TPSS predicts that the point defect Zr<sub>Hf</sub> in orthorhombic HfSiO<sub>4</sub> (Cmmm, #65) (substitution level 1/4) has a computed widest gap near the Fermi level of 1.838 eV and a computed gap between filled and empty levels of 1.838 eV. Measurements on undoped HfSiO4 (amorphous) find a band gap of 6.0 eV. PBE gives a (010)-oriented orthorhombic Ta<sub>2</sub>NbC<sub>3</sub> surface (Immm, #71) (film 9.0 angstroms in thickness) a density of states within about 0.2 eV of the Fermi level of 0.344 states/eV per atom. LDA predicts that an atomically thin sheet of 2H graphite (C) (3-layer) (remark: doubtful) has a work function of 4.45 eV. When C (graphene, P63/mmc) is measured, the work function is 4.34 eV (monolayer, film). PBE+D3 predicts that the point defect N<sub>O</sub> (1-fold site) in orthorhombic CdSeO<sub>3</sub> (Pnma, #62) (4.17% N doping) has a net spin moment of the cell of 1 μB and a largest spin moment on one atom of 0.461 μB. r2SCAN predicts that a (100)-oriented tetragonal GeSi<sub>2</sub>C<sub>2</sub>Sn surface (I-4m2, #119) (film 6.9 angstroms in thickness) has a mean distance to the nearest neighbour of 2.003 Å, a distance between the film's outermost nuclei of 5.635 Å and a shortest distance between two atoms of 1.812 Å. SevenNet-l3i5 (machine-learned potential) gives trigonal Zr<sub>2</sub>TaSi<sub>9</sub>C<sub>12</sub> (P31m, #157) a shear modulus (Hill average) of 76.88 GPa, a Young's modulus (Hill average) of 202.9 GPa, a highest zone-centre vibration of the computed cell of 839.4 cm⁻¹, an energy of mixing from TaSi3C4 and ZrSi3C4 in the P3m1 structure of -22.77 meV/atom, a Poisson's ratio (Hill average) of 0.320 and a longitudinal speed of sound in a polycrystal of 8.067 km/s. PBEsol predicts that the point defect O<sub>N</sub> (site 8 of 8) in trigonal TaWTi<sub>2</sub>N<sub>4</sub> (P3m1, #156) (12.5% O doping) has a lattice constant a of 2.863 Å, a lattice constant c of 22.36 Å, a mean distance from the doped site to its 6 nearest neighbours of 2.234 Å and a change in volume per atom of -0.039 %. rev-vdW-DF2 predicts that a neutral Se vacancy (next to 3 Mo) in TaMoSe2Te2 (P3m1) (24-atom cell, from the pure elements) has a formation energy of 3.47 eV. HSE06@PBE predicts that the (001) surface of MgO (Fm-3m) (8.3 Å film) has an electron affinity of 1.28 eV. Experiment gives MgO (Fm-3m) an electron affinity of 1 eV. PBEsol gives the (110) surface of Ca3CdO4 (P4/mmm) (9.5 Å film) a computed smallest direct gap of 2.218 eV. PBE gives the point defect As<sub>S</sub> (site 5 of 5) in monoclinic Zr<sub>2</sub>Sn<sub>2</sub>S<sub>7</sub>Se (Cm, #8) (substitution level 1/14) a computed gap between filled and empty levels of 0.000 eV. PBE+D3(BJ) gives the (11-20) surface of In2AsSb (R3m) (6.7 Å film) (remark: doubtful: it includes the strain energy of another functional's geometry) a surface energy of 0.57 J/m2. PET-OMat-S (machine-learned potential) predicts that rhombohedral CoSnO<sub>3</sub> (R3c, #161) (remark: not the ground state) has a bulk modulus of 166 GPa. r2SCAN predicts that a (100)-oriented tetragonal BaAl<sub>4</sub> surface (I4/mmm, #139) (film 13.6 angstroms in thickness) has a surface energy of 0.83 J/m2. r2SCAN+rVV10 predicts that monoclinic TiSi<sub>2</sub>O<sub>6</sub> (C2, #5) has a computed widest gap near the Fermi level of 4.896 eV and a computed gap between filled and empty levels of 4.896 eV. PBE gives hcp Mg a bulk modulus of 36 GPa. Experiment gives it a bulk modulus of 34.1 GPa (298 K).